First-principles data

compound  space group  method  remark  result  expt.
trigonal GeHf$_2$Te$_3$  #164  HSE06  -  formation energy -0.27 eV/atom  -
monoclinic KRbBi$_2$S$_4$  #5  PET-OMAD-S (machine-learned potential)  without LO-TO splitting  highest zone-center phonon frequency 274 cm-1  -
cubic Na$_2$WO$_4$  #227  HSE06+BSE  -  binding energy of the lowest direct exciton 2.676 eV; energy of the lowest bright exciton 4.290 eV; refractive index at 589 nm with excitons 1.784  refractive index 1.679 (powder, at 589 nm, grain immersion)
tetragonal LiIn$_2$AsTe$_2$  #119  LDA+SOC  -  hole mass (harmonic mean over directions) 0.120 m_e; shear modulus (Hill average) 14.43 GPa; Young's modulus (Hill average) 38.29 GPa; elastic constant C11 70.58 GPa; elastic constant C12 17.64 GPa  -